BN4S4F3 (P21/c): calculated and measured properties

### Volume
| source | value | notes |
|---|---|---|
| r2SCAN+rVV10 | 15.33 Å³/atom | calculated |
| expt. | 16.53 Å³/atom | diffraction |